GeF2 (space group P212121) by GW (G₀W₀@PBE) -> calculated bandgap energy 6.18 eV
W2MoSi6 (space group C222), -0.5% uniaxial strain along [001] by HSE06 hybrid DFT -> calculated bandgap energy 0.31 eV
Bi2Al4O9 (space group Pbam), -1% biaxial strain in the (001) plane by DFT (PBEsol) -> calculated bandgap energy 2.62 eV
SrRuSe3 (space group Imma) by PBE+rVV10L -> calculated bandgap energy 0.00 eV
ordered AlSe0.25S0.75 (space group P3m1) by GW (G₀W₀@PBE) -> calculated bandgap energy 2.22 eV
Heusler Co2MnGa, +4.5% uniaxial strain along [110] by DFT (PBEsol) -> calculated bandgap energy 0.00 eV; vs expt.: unstrained Co2MnGa (L2_1 full Heusler, Fm-3m): band gap 0 eV (metallic, no gap)
wurtzite AlSb (space group P63mc) by revPBE -> calculated bandgap energy 0.97 eV; vs expt.: AlSb (F-43m): band gap 1.62 eV (300 K)
zinc-blende SnC, at 4 GPa by HSE06 hybrid DFT -> calculated bandgap energy 1.65 eV